PBE+D3(BJ) predicts that TiPtSe2Te2 (Pm) (remark: doubtful) has a density of states within about 0.2 eV of the Fermi level of 0.202 states/eV per atom.
PBE+D3(BJ) predicts that demicheleite-(Cl) (BiSCl) has a volume of 25.2 Å³ per atom. Experiment gives it a volume of 25.33 Å³/atom (diffraction).
PBE predicts that NbTiGeSi<sub>3</sub> (C222, #21) has a density of states within about 0.4 eV of the Fermi level of 0.292 states/eV per atom.
LDA predicts that BaSc4Si3 (P4/mmm) has a density of states within about 0.2 eV of the Fermi level of 0.768 states/eV per atom.
r2SCAN predicts that FeSrNO<sub>2</sub> (P4/mmm, #123) has a density of states within about 0.2 eV of the Fermi level of 0.434 states/eV per atom, a spin polarisation near the Fermi level of 52.68 % and a largest spin moment on one atom of 2.914 μB.
rev-vdW-DF2 predicts that ordered W<sub>0.5</sub>Mo<sub>0.5</sub>Se<sub>0.25</sub>Te<sub>1.75</sub> (P3m1, #156) (shear strain of +1.2% between the [1-100] and [0001] directions) has a mean distance to the nearest neighbour of 2.709 Å, a shortest distance from Te to its first shell of neighbours of 2.731 Å and a longest distance from Te to its first shell of neighbours of 2.747 Å.
LDA predicts that ordered Si<sub>0.5</sub>Ge<sub>0.5</sub> (Pm, #6) has a bulk modulus of 86 GPa.
PBE predicts that 6H-ZnS has a theoretical band gap of 2.04 eV. Measurements on ZnS (P63mc) find a band gap of 3.84 eV (6H).
Tersoff (force field) predicts that ordered Ge<sub>0.75</sub>Si<sub>0.25</sub> (C2/m, #12) ((100) biaxial strain, ε = +0.8%) has a lowest optical phonon at the zone centre (negative if imaginary) of 162.2 cm⁻¹.
PBE predicts that ZrN (P6<sub>3</sub>/mmc, #194) (relaxed from the NiAs structure type) has a density of states within about 0.4 eV of the Fermi level of 0.364 states/eV per atom.
PBE gives Sr2MgWO6 (I4/m) (+1% biaxial strain in the (001) plane) a strain normal to the (001) plane of -0.738 %.
PBE gives CuBa<sub>2</sub>O<sub>2</sub>Te (P4/mmm, #123) a volume of 22.9 Å³ per atom.